Simulation summary

Ca6Si2SO (C2/m) / DFT (LDA) / volume: 23 Å³/atom
scheelite calcium tungstate, [001] axis strained uniaxially by +1% / optB88-vdW / volume: 13 Å³/atom; vs observed: unstrained CaWO4 (I41/a): volume = 13.04 Å³/atom (298 K, diffraction)